Formula; Space group; Theory; Mean atomic volume [Å3/atom]; experimental value
UO2; Fm-3m; HSEsol; 13.2; volume 13.63 Å³/atom (diffraction)
β-FeO4S; -; PET-OMATPES (a learned potential that was trained on r²SCAN), at its own relaxed structure and not DFT's; 11.7; volume 11.81 Å³/atom (293 K, diffraction)